Within r2SCAN meta-GGA, monoclinic LuBO3 (P21/c, #14) is found to have a calculated band gap of 5.17 eV.
When UO3 (Pm-3m) is measured, the band gap is 2.17 eV (experimental value quoted from Idriss). Within HSE06 hybrid DFT, ReO3-type UO3 is found to have a calculated band gap of 3.24 eV.
Within HSE06 hybrid DFT, gamma-CaSO4 (P6222, #180) is found to have a calculated band gap of 7.60 eV.
Experiment gives NbS3 (P-1) a band gap of 1.0 eV (photoconduction edge). triclinic NbS3 was studied in HSEsol, where its calculated band gap equals 1.10 eV.
In the lab, As2Se2S (amorphous) shows an optical gap of 1.62 eV (298 K, glass; edge at 15% transmission, 0.178 cm thick (absorption about 8 cm-1), optical transmission). Within HSE06+D3, monoclinic As2Se2S (Cc, #9) is found to have a calculated band gap of 1.07 eV.
Y2(OH)3F3 (P-6) was studied in DD-r²SCANH with spin-orbit coupling, where its calculated band gap equals 9.28 eV.
tetragonal AgRbCl2 (P4/nmm, #129) was studied in HSE06 hybrid DFT, where its calculated band gap equals 3.62 eV.
Ba2SrWO6 (C2/m) was studied in DD-r²SCANH with spin-orbit coupling, where its calculated band gap equals 5.28 eV.